DFT results

Within r²SCAN, Ca3Ce2HfN6 in C2/m is found to have a volume of 14.7 Å³ per atom.
Within r2SCAN+rVV10, CaY2Te3 in Immm is found to have a volume of 29.6 Å³ per atom.
Within r²SCAN, Mn2Pd8Sb in C2/m is found to have a volume of 15.4 Å³ per atom.
CaMgRuH6 in F-43m was studied in r²SCAN, where its volume equals 9.2 Å³ per atom.
Within r²SCAN, Sc13Sn2 in P-1 is found to have a volume of 24.2 Å³ per atom.
Within r²SCAN, BaSrAgZn in Amm2 is found to have a volume of 34.1 Å³ per atom.
Within r²SCAN, Pd6PtAu5 in Cmmm is found to have a volume of 16.0 Å³ per atom.
magnesium pyroborate (Mg2B2O5) in P-1 was studied in r²SCAN, where its volume equals 9.5 Å³ per atom. When it is measured, the volume is 9.57 Å³/atom (diffraction).
Ti2Nb2In in C2/m was studied in r²SCAN, where its volume equals 18.5 Å³ per atom.
Within r²SCAN, La2Au3Si in Fmmm is found to have a volume of 23.9 Å³ per atom.
Within r²SCAN, LaY4Sc2 in P1 is found to have a volume of 31.7 Å³ per atom.
Within r2SCAN+rVV10, K2ReI4Cl2 in C2/m is found to have a volume of 34.1 Å³ per atom.